DFT results

1. GaGdRb2Si4O12 (C2/c, #15): DFT-r2SCAN volume per atom 15.4 Å3/atom; vs experimental value: volume = 15.41 Å³/atom (293 K, diffraction)
2. RhVO4 (Cmcm): DFT-HSE06 computed smallest valence-to-conduction band separation at the same k-point 2.36 eV
3. Ta3N4 (I-43d, #220): DFT-r2SCAN E_f -0.83 eV/atom
4. Hf2NaN3 (Immm, #71): DFT-r2SCAN volume per atom 11.9 Å3/atom
5. TmTl3Te6 (C2/m, #12): r²SCAN+rVV10 (remark: 4f moments left out) net magnetic moment μ 0.00 Bohr magnetons per atom
6. Be4OsB (R3m, #160): DFT-r2SCAN mass density 7.97 g/cm3, cohesive energy per atom 5.12 eV/atom, density of states at the Fermi level 0.38 per eV per atom
7. Hg2CuCs2O4 (C2/c, #15), double counting: following, kelvin: 600: PBEsol+DMFT at 600 K, paramagnetic largest persistent on-site moment along one axis in the paramagnetic DMFT solution 0.8 μB, maximum root-mean-square z component of the instantaneous local moment in DMFT 0.92 μB
8. Mg3SiS4Br2 (P2_1, #4): diffusion Monte Carlo on cohesion (with LDA's fixed nodes) DMC cohesive energy 3.83 eV/atom
9. Sr2PbF6 (P-3m1): DFT-r2SCAN E_f -3.68 eV/atom
10. manganese(III) oxide hydroxide (MnO(OH)) (Pc, #7): r²SCAN+U mass density 4.36 g/cm3; vs experimental value: MnO(OH) (manganite, P21/c): density = 4.3 g/cm³ (specific gravity)
11. Bi2AuO4I (C2/m): optB86b-vdW net magnetic moment μ 0.00 Bohr magnetons per atom
12. Mn7Y2O10 (Pm, #6): r²SCAN+U E_f -2.41 eV/atom
13. zinc germanium diarsenide (ZnGeAs2) (P-4m2, #115): DFT-r2SCAN E_f -0.20 eV/atom; vs experimental value: ZnGeAs2 (I-42d): formation enthalpy = -73.2 kJ/mol
14. AgLuTe2 (P-3m1, #164): r²SCAN+rVV10 E_f -1.00 eV/atom
15. CaRuRh2B2 (Cmmm): DFT-r2SCAN mass density 7.83 g/cm3, decomposition energy ΔEd (compound minus competing phases) 5 meV per atom, cohesive energy per atom 5.85 eV/atom, density of states at the Fermi level 0.23 per eV per atom
16. VCrI2Br2 (C2/c, #15): r²SCAN+U+rVV10 maximal altermagnetic spin-splitting energy 0.15 eV, mean altermagnetic band splitting 0.031 eV, energy by which the lowest altermagnetic ordering is favored over its best non-AM competitor 0.4 meV per magnetic atom
17. CsAuO2 (Cmcm): r²SCANh E_f -0.86 eV/atom
18. GaCoSr2O5 (Cc, #9): r²SCAN+U max. atomic moment 2.84 μB, saturation magnetization 0.00 T
19. Ni4CdBi (F-43m): DFT-r2SCAN E_f 0.19 eV/atom
20. AlLi2B (F-43m, #216): DFT-r2SCAN bulk modulus B0 78 GPa
21. orthorhombic lanthanum indium oxide (Pnma, #62): DFT-PBE E_f -2.48 eV/atom
22. TlLuO2 (R-3m): DFT-r2SCAN volume per atom 16.1 Å3/atom
23. NiSr2TeO6 (P2_1/c, #14): DFT-r2SCAN net magnetic moment μ 0.00 Bohr magnetons per atom
24. Li3BaCuSe3 (Pmma): DFT-HSE06 computed smallest valence-to-conduction band separation at the same k-point 1.90 eV